Computed values

DFT (PBEsol) run on tetragonal ZrTiO₄ (I4₁/amd) (remark: without LO-TO splitting) finished: highest optical phonon frequency at Γ = 899 cm⁻¹ [experimental value: ZrTiO4 (alloy, Pbcn): highest zone-centre phonon = 799 cm⁻¹ (Raman spectroscopy)]
DFT (PBE) run on InAlP2 (P-4m2) finished: G_H = 38.32 GPa, VRH Young's modulus = 97.48 GPa, single-crystal elastic constant C11 = 131.1 GPa, single-crystal elastic constant C12 = 30.10 GPa, single-crystal elastic constant C13 = 53.82 GPa
DFT (PBEsol) run on orthorhombic BaInO₂I (Cmcm) finished: E_form = -1.9 eV atom⁻¹
DFT (r2SCAN) run on tetragonal NiFe₇N₂ (P4/mmm) finished: density of states within about 0.2 eV of the Fermi energy = 0.562 states/eV per atom, spin polarization around the Fermi energy = -65.86 %, largest on-site spin moment = 3.081 Bohr magnetons
DFT (r2SCAN) run on tetragonal NbWO₅ (I4mm) finished: density of states within about 0.2 eV of the Fermi energy = 0.264 states/eV per atom
rSCAN run on cubic K₂CuAsCl₆ (Fm3̄m) (remark: doubtful: it includes the strain energy of another functional's geometry) finished: E_form = -1.3 eV atom⁻¹
DFT (PBE) run on hexagonal HgSbTe₂ (P6̄m2) finished: cell volume per atom = 38 Å³ per atom
PBEsol+D3(BJ) run on CuPt-ordered In₂PAs, +3% (101̄0) biaxial strain finished: E(ε) − E(0) = 15.51 meV atom⁻¹, mean in-plane stress σ_∥ (positive = tensile) = 3.305 GPa